formula & symmetry & system & theory & result & measured \\
\hline
ordered LaAlTe$_{0.5}$Se$_{1.5}$ & No. 6 & - & TPSSh & calculated smallest direct gap 1.015 eV & - \\
ordered Mg$_{0.4}$Cd$_{0.2}$Zn$_{0.4}$Se & No. 119 & - & HSE06 & calculated smallest direct gap 2.551 eV; hole mass (harmonic mean over directions) 0.400 m_e; shear modulus (Hill average) 20.67 GPa; Young's modulus (Hill average) 55.00 GPa; elastic constant C11 87.99 GPa; elastic constant C12 27.79 GPa & - \\
Sr$_{2}$OS & No. 166 & - & GGA-PBEsol & calculated smallest direct gap 2.687 eV & - \\
ordered Ge$_{0.25}$Si$_{0.75}$ & No. 59 & - & TASK & calculated smallest direct gap 1.197 eV & - \\
SiTe & No. 36 & (010)-plane biaxial strain: -2% & evGW@r²SCAN & calculated smallest direct gap 1.203 eV & - \\
Ga5P2AsSb2 & I-4m2 & - & HSE06 & calculated smallest direct gap 1.025 eV; hole mass (harmonic mean over directions) 0.152 m_e & - \\
BiAuOTe & No. 129 & - & HSE06 & calculated smallest direct gap 0.814 eV & - \\
TlLaSTe & R3m & - & vdW-DF3-opt2 & calculated smallest direct gap 2.099 eV & - \\
Ti$_{2}$SrCa$_{2}$O$_{7}$ & No. 139 & keeping the Ca$_{2}$SrHf$_{2}$O$_{7}$ lattice & r²SCAN & calculated smallest direct gap 2.387 eV & - \\
PbSnZn$_{2}$Mg$_{2}$O$_{8}$ & No. 12 & keeping the Mg$_{2}$Zn$_{2}$SnGeO$_{8}$ lattice & HSE12 & calculated smallest direct gap 3.818 eV & - \\
ordered Mg$_{0.75}$Zn$_{0.25}$O & No. 25 & at p = 16 GPa & HSE06 & calculated smallest direct gap 5.100 eV & - \\
PtHgCl$_{6}$ & No. 12 & -1.5% axial strain in the [001] direction & HSE06+D3 & calculated smallest direct gap 2.596 eV; energy relative to the unstrained cell 0.510 meV/atom; uniaxial stress, positive in tension -0.379 GPa & - \\
ordered In$_{0.5}$Al$_{0.5}$N & No. 160 & (10$\bar{1}$0)-plane biaxial strain: -0.8% & GLLB-SC & calculated smallest direct gap 1.914 eV & In0.5Al0.5N (alloy, wurtzite, P63mc): optical gap 2.56 eV (film, sputtered on sapphire, degenerate n-type 10^20-10^21 cm-3, Burstein-Moss shifted) \\
Hg$_{2}$Cd$_{4}$S$_{4}$TeSe & No. 1 & (001)-plane biaxial strain: +4.5% & HSE06 & calculated smallest direct gap 0.858 eV & - \\
NaS & No. 71 & - & r²SCAN & calculated smallest direct gap 1.839 eV & - \\
AsPO2F6 & P-1 & at 2 GPa & LDA & calculated smallest direct gap 4.954 eV & - \\
Cd$_{6}$SeS$_{3}$Te$_{2}$ & No. 5 & +3.6% shear deformation between [100] and [010] & HSE06 & calculated smallest direct gap 1.369 eV; energy relative to the unstrained cell 2.672 meV/atom; shear stress 0.819 GPa & - \\
CdPb$_{3}$Se$_{4}$ & No. 12 & (010)-plane biaxial strain: -2.25% & r²SCAN & calculated smallest direct gap 1.133 eV & - \\
In$_{2}$Ge$_{2}$O$_{7}$ & No. 12 & keeping the Y$_{2}$Ge$_{2}$O$_{7}$ lattice & HSE06 & calculated smallest direct gap 3.076 eV & unstrained In2Ge2O7 (C2/m): band gap 4.43 eV \\
BAl$_{3}$P$_{2}$As$_{2}$ & No. 25 & - & HSE06 & calculated smallest direct gap 1.530 eV & - \\
CdAgRbTe$_{2}$ & No. 119 & - & HSE06 & calculated smallest direct gap 1.713 eV & - \\
ordered Cd$_{0.2}$Zn$_{0.8}$Se & No. 119 & - & TPSSh & calculated smallest direct gap 1.851 eV & Cd0.2Zn0.8Se (alloy, zincblende, F-43m): band gap 2.37 eV (film, 300 K, spectroscopic ellipsometry) \\
ZnMg$_{5}$Te$_{6}$ & No. 162 & -1% axial strain in the [0001] direction & HSE06 & calculated smallest direct gap 0.447 eV; energy relative to the unstrained cell 0.698 meV/atom; uniaxial stress, positive in tension -0.867 GPa & - \\
SnRbP & No. 156 & - & ωB97X & calculated smallest direct gap 5.244 eV & - \\
Pt$_{3}$Rb$_{2}$Se$_{4}$ & No. 69 & - & HSE06 & calculated smallest direct gap 2.198 eV; hole mass (harmonic mean over directions) 0.843 m_e & - \\
FRbSe$_{2}$Sn & P2$_{1}$/m & - & PBE0 & calculated smallest direct gap 2.518 eV & - \\
Rb2Ca2SbBi & P4mm & +1.5% uniaxial strain along [100] & GGA-PBEsol & calculated smallest direct gap 1.283 eV & - \\
AlBN2 & Pmn21 & at 12 GPa & DD-RSH-CAM & calculated smallest direct gap 6.984 eV & - \\
MoTe$_{2}$ & No. 187 & (0001)-plane biaxial strain: +1% & LDA & calculated smallest direct gap 1.125 eV & unstrained MoTe2 (P63/mmc): smallest direct gap 1.03 eV (room-temperature photoluminescence) \\
SbSeCl & No. 12 & (100)-plane biaxial strain: +1% & HISS+SOC & calculated smallest direct gap 2.149 eV & - \\
ordered Si$_{0.5}$Ge$_{0.5}$O$_{2}$ & No. 1 & (100)-plane biaxial strain: +1% & r²SCANh & calculated smallest direct gap 6.149 eV & - \\
AlNbO4 & Pnc2 & - & DD-RSH-CAM & calculated smallest direct gap 6.107 eV & - \\